Computed values

Measurements on HgIn2Te4 (I-4) find a volume of 33.81 Å³/atom (diffraction). r2SCAN meta-GGA gives defect chalcopyrite HgIn2Te4 an average volume per atom of 36.3 Å³/atom.
r2SCAN meta-GGA gives scheelite CaWO4 (remark: the highest of several in any direction) a zone-center LO phonon frequency of 903 cm-1.
Measurements on SiSe2 (Ibam) find a = 6.003 Å (quoted from Pearson's Handbook, on the paper's own axes). OFR2 gives orthorhombic SiSe2 [Ibam, No. 72] a cell parameter a of 6.187 Å, a b lattice parameter of 9.396 Å and a lattice parameter c of 5.869 Å.
In the lab, VSi2 (P6422) shows a formation enthalpy of -122.2 kJ/mol, or -0.4222 eV/atom (hexagonal, 298 K). HSE06+D3 predicts that hexagonal VSi2 has a formation enthalpy of -0.69 eV atom⁻¹.
As measured, NaFeO2 (Pna21) has a = 5.672, b = 7.136, c = 5.377 Å (diffraction, on the paper's own axes). r2SCAN meta-GGA predicts that NaFeO2 [Pna21] has a cell parameter a of 5.669 Å, a b lattice parameter of 7.066 Å and a lattice parameter c of 5.370 Å.
Experimentally, KOH (P21/m) has a formation enthalpy of -424.7 kJ/mol (298 K). HSE06+D3 predicts that KOH [P2_1/c, No. 14] has a formation enthalpy of -1.47 eV atom⁻¹.
Measurements on Mn7SiO12 (I41/acd) find a volume of 10.38 Å³/atom (diffraction). LAK gives Mn7SiO12 [I41/acd] an average volume per atom of 10.7 Å³/atom.
PBE0 gives K3Nb2AsSe11 [Cc, No. 9] a computed minimum vertical gap between the valence and conduction bands of 2.75 eV.
r2SCAN meta-GGA predicts that stibiocolumbite (NbSbO4) (geometry optimized at the r²SCAN+rVV10 level) has an ε_inf of 5.76.
r2SCAN+U with independent particles and r2SCAN+U's gap gives Ba3Cr2O8 [R-3m] (on the r2SCAN+U structure) (remark: at long wavelengths) a refractive index of 2.27 and a refractive index anisotropy (Δn) of 0.0774.
vdW-DF-cx gives CsMnBr3 [P63/mmc] a computed bandgap energy of 2.03 eV.
When LaFeO3 (Pnma) is measured, the ordered moment is 3.9 μB (orthorhombic perovskite, for Fe). DFT-LDA gives orthorhombic LaFeO3 [Pnma, No. 62] a Fe spin magnetic moment ms of 2.12 μ_B.